Calculated properties

1. WMoSe₄ in P6̄m2, #187: rVV10 modulus of rigidity (Hill average) 32.36 GPa, isotropic Young's modulus in the Voigt–Reuss–Hill (VRH) scheme 80.01 GPa, elastic stiffness coefficient c11 168.6 GPa, elastic stiffness coefficient c12 39.53 GPa, elastic stiffness coefficient c13 14.10 GPa
2. Al₆TaNb in Cmmm, #65: MACE-MPA-0 (machine-learned potential) modulus of rigidity (Hill average) 117.2 GPa, isotropic Young's modulus in the Voigt–Reuss–Hill (VRH) scheme 282.9 GPa, νH 0.208, longitudinal sound speed in the polycrystalline material 7.336 km s⁻¹, shear sound speed (polycrystalline) 4.457 km s⁻¹, Debye temperature ΘD from the average sound velocity 590.1 K
3. Al₂CuIr in P4/mmm, #123: PET-MAD-S 1.6 (machine-learned potential) modulus of rigidity (Hill average) 83.38 GPa, isotropic Young's modulus in the Voigt–Reuss–Hill (VRH) scheme 212.0 GPa, elastic stiffness coefficient c11 258.9 GPa, elastic stiffness coefficient c12 105.5 GPa, elastic stiffness coefficient c13 125.3 GPa, elastic stiffness coefficient c33 177.5 GPa
4. TiHfGe₂ in P2₁/m, #11: PET-MAD-S 1.6 (machine-learned potential) modulus of rigidity (Hill average) 62.09 GPa, isotropic Young's modulus in the Voigt–Reuss–Hill (VRH) scheme 158.7 GPa, νH 0.278, longitudinal sound speed in the polycrystalline material 4.740 km s⁻¹, shear sound speed (polycrystalline) 2.628 km s⁻¹, Debye temperature ΘD from the average sound velocity 337.9 K
5. AlNO4 in I-4: SevenNet-l3i5+D3(BJ) (machine-learned potential) modulus of rigidity (Hill average) 22.47 GPa, isotropic Young's modulus in the Voigt–Reuss–Hill (VRH) scheme 58.65 GPa, elastic stiffness coefficient c11 93.34 GPa, elastic stiffness coefficient c12 10.42 GPa, elastic stiffness coefficient c13 44.13 GPa, elastic stiffness coefficient c33 68.26 GPa
6. V₃Sc₃N₈ in P6̄, #174: PET-OMat-S (machine-learned potential) modulus of rigidity (Hill average) 20.13 GPa, isotropic Young's modulus in the Voigt–Reuss–Hill (VRH) scheme 57.30 GPa, elastic stiffness coefficient c11 138.0 GPa, elastic stiffness coefficient c12 119.6 GPa, elastic stiffness coefficient c13 98.05 GPa, elastic stiffness coefficient c33 229.0 GPa
7. Fe3CoNi2 in C2/m: EAM (force field) modulus of rigidity (Hill average) 48.00 GPa, isotropic Young's modulus in the Voigt–Reuss–Hill (VRH) scheme 129.2 GPa, νH 0.346, longitudinal sound speed in the polycrystalline material 4.929 km s⁻¹, shear sound speed (polycrystalline) 2.394 km s⁻¹, Debye temperature ΘD from the average sound velocity 356.2 K
8. CuAu-I-type Ga₂SbAs: SevenNet-0 (machine-learned potential) modulus of rigidity (Hill average) 18.00 GPa, isotropic Young's modulus in the Voigt–Reuss–Hill (VRH) scheme 47.72 GPa, elastic stiffness coefficient c11 70.51 GPa, elastic stiffness coefficient c12 26.24 GPa, elastic stiffness coefficient c13 36.49 GPa, elastic stiffness coefficient c33 71.52 GPa
9. InScAl2O6 in P21/c: MACE-MPA-0 (machine-learned potential) modulus of rigidity (Hill average) 59.62 GPa, isotropic Young's modulus in the Voigt–Reuss–Hill (VRH) scheme 154.6 GPa
10. HfTe₅ in Cmcm, #63: PBE+D3(BJ) modulus of rigidity (Hill average) 12.32 GPa, isotropic Young's modulus in the Voigt–Reuss–Hill (VRH) scheme 32.07 GPa, νH 0.301
11. W2NbCrN4 in P3m1: PET-OMat-S (machine-learned potential) modulus of rigidity (Hill average) 174.4 GPa, isotropic Young's modulus in the Voigt–Reuss–Hill (VRH) scheme 439.6 GPa, elastic stiffness coefficient c11 535.5 GPa, elastic stiffness coefficient c12 189.8 GPa, elastic stiffness coefficient c13 159.0 GPa, elastic stiffness coefficient c33 666.0 GPa
12. La₂O₃ in P3̄m1, #164, at the lattice parameters of Gd₂O₃: PBE modulus of rigidity (Hill average) 59.52 GPa, isotropic Young's modulus in the Voigt–Reuss–Hill (VRH) scheme 162.2 GPa, elastic stiffness coefficient c11 314.2 GPa, elastic stiffness coefficient c12 222.2 GPa, elastic stiffness coefficient c13 154.2 GPa
13. SrHCl in P63/mmc: PBEsol modulus of rigidity (Hill average) 25.80 GPa, isotropic Young's modulus in the Voigt–Reuss–Hill (VRH) scheme 63.24 GPa, elastic stiffness coefficient c11 82.39 GPa, elastic stiffness coefficient c12 24.17 GPa, elastic stiffness coefficient c13 23.74 GPa
14. Hg3S2Se in I-4m2: PBEsol (remark: doubtful) modulus of rigidity (Hill average) 14.08 GPa, isotropic Young's modulus in the Voigt–Reuss–Hill (VRH) scheme 39.03 GPa, elastic stiffness coefficient c11 82.99 GPa, elastic stiffness coefficient c12 36.85 GPa, elastic stiffness coefficient c13 51.96 GPa, elastic stiffness coefficient c33 66.78 GPa
15. Cr4MnFeB4 in P4/m: SevenNet-l3i5 (machine-learned potential) modulus of rigidity (Hill average) 143.3 GPa, isotropic Young's modulus in the Voigt–Reuss–Hill (VRH) scheme 371.0 GPa, elastic stiffness coefficient c11 443.7 GPa, elastic stiffness coefficient c12 191.1 GPa, elastic stiffness coefficient c13 253.8 GPa, elastic stiffness coefficient c33 425.3 GPa
16. InIrK in F4̄3m, #216: SevenNet-0 (machine-learned potential) modulus of rigidity (Hill average) 21.67 GPa, isotropic Young's modulus in the Voigt–Reuss–Hill (VRH) scheme 55.46 GPa, elastic stiffness coefficient c11 83.93 GPa, elastic stiffness coefficient c12 20.96 GPa, elastic stiffness coefficient c44 16.81 GPa, νH 0.280
17. Al₂GaInAs₂Sb₂ in Pm, #6: SevenNet-l3i5 (machine-learned potential) modulus of rigidity (Hill average) 21.58 GPa, isotropic Young's modulus in the Voigt–Reuss–Hill (VRH) scheme 56.83 GPa, maximum zone-centre phonon frequency ω_max of the modelled cell 319.5 1/cm, ΔE vs. Fmm2 order 4.896 meV/atom
18. Bi2Te3 in R-3m: PET-OMat-S+D3(BJ) (machine-learned potential) modulus of rigidity (Hill average) 17.71 GPa, isotropic Young's modulus in the Voigt–Reuss–Hill (VRH) scheme 46.49 GPa, elastic stiffness coefficient c11 66.78 GPa, elastic stiffness coefficient c12 24.52 GPa, elastic stiffness coefficient c13 33.79 GPa, elastic stiffness coefficient c33 54.10 GPa [experiment: shear modulus = 18 GPa (polycrystal, 300 K, resonant ultrasound), Young's modulus = 32 GPa, C11 = 68.47 GPa (single crystal, 300 K, sound velocity), C12 = 21.8 GPa (280 K, ultrasound), C13 = 27.04 GPa (single crystal, 300 K, sound velocity), C33 = 47.68 GPa (single crystal, 300 K)]
19. Ag2CdGeSe4 in I-42m: SevenNet-l3i5+D3(BJ) (machine-learned potential) modulus of rigidity (Hill average) 9.04 GPa, isotropic Young's modulus in the Voigt–Reuss–Hill (VRH) scheme 25.64 GPa, elastic stiffness coefficient c11 58.16 GPa, elastic stiffness coefficient c12 50.39 GPa, elastic stiffness coefficient c13 47.38 GPa, elastic stiffness coefficient c33 63.43 GPa
20. PtCo₂TiSi₄ in Pm, #6: PET-OMat-S (machine-learned potential) modulus of rigidity (Hill average) 57.04 GPa, isotropic Young's modulus in the Voigt–Reuss–Hill (VRH) scheme 152.6 GPa
21. Mg₃HgS₄ in Cm, #8: SevenNet-0 (machine-learned potential) modulus of rigidity (Hill average) 18.90 GPa, isotropic Young's modulus in the Voigt–Reuss–Hill (VRH) scheme 50.61 GPa
22. WSnS4 in Imma: MACE-MPA-0 (machine-learned potential) modulus of rigidity (Hill average) 23.02 GPa, isotropic Young's modulus in the Voigt–Reuss–Hill (VRH) scheme 57.03 GPa
23. rutile NiF2 in P42/mnm: SevenNet-l3i5 (machine-learned potential) modulus of rigidity (Hill average) 40.04 GPa, isotropic Young's modulus in the Voigt–Reuss–Hill (VRH) scheme 107.9 GPa, νH 0.347, longitudinal sound speed in the polycrystalline material 6.065 km s⁻¹, shear sound speed (polycrystalline) 2.933 km s⁻¹, Debye temperature ΘD from the average sound velocity 434.8 K [experiment: shear modulus = 45.9 GPa, Poisson's ratio = 0.331 (rutile, 300 K, Hill average from single-crystal elastic constants, ultrasonic pulse), longitudinal speed of sound = 6.147 km/s (rutile, 300 K, isotropic Hill average from single-crystal elastic constants, ultrasonic pulse), transverse speed of sound = 3.088 km/s (rutile, 300 K, isotropic Hill average from single-crystal elastic constants, ultrasonic pulse), Debye temperature = 461.9 K (rutile, 300 K, from elastic constants, from Hill average sound velocities at room temperature, ultrasonic pulse)]
24. TaLuO₄ in I4̄m2, #119, at the lattice parameters of ScTaO₄: MACE-MPA-0 (machine-learned potential) modulus of rigidity (Hill average) 46.74 GPa, isotropic Young's modulus in the Voigt–Reuss–Hill (VRH) scheme 130.9 GPa, elastic stiffness coefficient c11 441.6 GPa, elastic stiffness coefficient c12 128.1 GPa, elastic stiffness coefficient c13 170.2 GPa, elastic stiffness coefficient c33 234.5 GPa